Computed values

Formula & Space group & System & Theory & Remark & Result & measured \\
\hline
Al2 As2 Sr1 & No. 194 & neutral arsenic vacancy, 40-atom supercell & B1WC & doubtful & M_tot per cell 0.000 μB; highest spin magnetic moment among all atomic sites 0.000 μB & - \\
(100)-oriented Ag2 In1 Sr2 surface & No. 15 & 10.2 Å thick film & DFT-r2SCAN & - & average DOS within approximately ±0.2 eV of the Fermi level 0.575 states/eV per atom & - \\
Pb2 S2 Se1 Sn1 & No. 164 & antimony on the selenium site, substituted fraction x = 1/4 & DFT (LDA) & doubtful & ΔE_sub 1.5 eV & - \\
C4 N6 Nb2 Sn1 Zr7 & No. 8 & dopants on mutually distant sites & SG4 & - & average DOS within approximately ±0.4 eV of the Fermi level 0.292 states/eV per atom & - \\
(001)-oriented Ga1 In1 N3 Y1 surface & No. 4 & 10.6 Å thick film & DFT-HSE06 & - & calculated band-gap energy 2.2 eV & - \\
(110)-oriented C1 V3 surface & No. 63 & 8.4 Å thick film & HISS & - & average DOS within approximately ±0.2 eV of the Fermi level 0.352 states/eV per atom & - \\
YTi2Al4 & I4/mmm & neutral Ti vacancy, 28-atom cell, from the pure elements & DFT-HSE06 & doubtful: it includes the strain energy of another functional's geometry & defect formation energy 2.5 eV & - \\
MgYNi2Si2 & P-3m1 & (10-10) surface, 7.0 Å film & DFT-r2SCAN & - & surface energy σ 2.1 J/m² & - \\
Br3 Rb1 V1 & - & (10-10) thin film, thickness ≈ 13 Å & DFT-PBEsol & - & E_vac − E_CBM 2.4 eV & - \\
As7 Ga2 In6 Sb1 & No. 8 & germanium on the indium site (site 2 of 6), substituted fraction x = 1/18 & r²SCAN+rVV10+SOC & doubtful: it includes the strain energy of another functional's geometry & ΔE_sub 1.2 eV & - \\
DyAgTe2 & P-421m & (001) surface, 4.7 Å film & DFT-PBEsol & - & electron work function 5.6 eV & - \\
Au1 K2 P1 & No. 63 & selenium on the phosphorus site, substituted fraction x = 1/8 & PET-OMat-S (machine-learned potential) & - & ΔE_sub -0.6 eV & - \\
K2Se5 (potassium pentaselenide) & No. 12 & (010) surface, 12.4 Å thick film & HSE12s & - & calculated lowest direct bandgap 1.581 eV & - \\
TiFe2Rh & - & (110) film, about 8 Å thick & MS-B86bl & doubtful & calculated band-gap energy 0.0 eV & - \\
Bi2 I2 S1 Te1 & - & neutral sulfur-on-tellurium antisite in a sheet, vs. pure elements, 36 atoms/cell & r²SCAN+D4 & doubtful: it includes the strain energy of another functional's geometry & defect formation energy -0.4 eV & - \\
TaP (tantalum phosphide) & No. 109 & (100) surface, 9.9 Å thick film & DFT-PBEsol & - & calculated band-gap energy 0.0 eV & bulk TaP (I41md): band gap 0 eV (metallic, no gap) \\
As4 Au1 Cu3 Sr2 & No. 115 & phosphorus on the arsenic site (site 1 of 3), substituted fraction x = 1/16 & DFT-r2SCAN & - & cell parameter a 4.370 angstrom; cell parameter along the c axis 10.12 angstrom; avg. dopant–NN distance (4 neighbors) 2.393 angstrom; atomic volume change ΔΩ/Ω_0 -0.535 % & - \\
InGaZnO4 & R3m & neutral N interstitial, 28-atom cell, from the pure elements & vdW-DF-C09 & doubtful: it includes the strain energy of another functional's geometry & defect formation energy 4.4 eV & - \\
tetragonal H4NI & - & 2D sheet, thickness of 2 layers & DFT (LDA) & - & hole eff. mass (directional harmonic avg.) 3.652 mₑ & - \\
Ba2 In1 Pd4 Sn3 & No. 115 & neutral indium-on-palladium antisite (site 3 of 3), vs. pure elements, 30 atoms/cell & SCAN+rVV10 & doubtful: it includes the strain energy of another functional's geometry & defect formation energy 0.4 eV & - \\
Ni1 Ru2 Sc3 & No. 123 & zinc on the nickel site, substituted fraction x = 1/4 & WC & - & average DOS within approximately ±0.4 eV of the Fermi level 0.523 states/eV per atom & - \\
SrCuPtGe2 & I-4m2 & (100) surface, 10.7 Å film & HISS & - & electron work function 3.8 eV & - \\
ScBiSe3 & R3m & Ti substituting for Sc, 14.3% Ti & vdW-DF2 & - & M_tot per cell 0.999 μB; highest spin magnetic moment among all atomic sites 0.762 μB & - \\
F6 Ir1 Zn1 & No. 148 & neutral copper in an interstitial position, vs. pure elements, 32 atoms/cell & vdW-DF & doubtful: it includes the strain energy of another functional's geometry & defect formation energy 0.6 eV & - \\
(10-10)-oriented Ca3 Ga1 In2 Mg3 surface & No. 189 & 20.6 Å thick film & PET-OMat-S (machine-learned potential) & - & surface energy σ 0.7 J/m² & - \\
IrNi6Ag & P4/mmm & - & HSE03 & doubtful & magnetic moment per atom 0.8 μB per atom & - \\
Cd7ZnSe8 & Cm & neutral Se vacancy (site 8 of 8), 32-atom cell & DFT-HSE06 & - & calculated largest eigenvalue gap in the neighborhood of the Fermi level 1.840 eV; calculated electronic gap between occupied and empty levels 1.840 eV & - \\
(100)-oriented Cu1 Nb2 Si2 surface & No. 71 & 12.8 Å thick film & HSE03 & doubtful: it includes the strain energy of another functional's geometry & surface energy σ 2.5 J/m² & - \\
Ge6 Se8 Sn1 & - & neutral germanium vacancy in a sheet, 30-atom supercell & HISS & - & E_vac − E_CBM 4.7 eV & - \\
MgZrRh & P4/nmm & - & DFT-r2SCAN & - & cell volume per atom 18 A^3/atom & - \\
(110)-oriented Mo1 Nb1 Ti1 Zn1 surface & No. 99 & 9.2 Å thick film & DFT (LDA) & - & calculated band-gap energy 0.0 eV & - \\
(11-20)-oriented Au1 Pt2 Sr6 surface & No. 162 & 3.7 Å thick film & r²SCAN+SOC & - & calculated band-gap energy 0.0 eV & - \\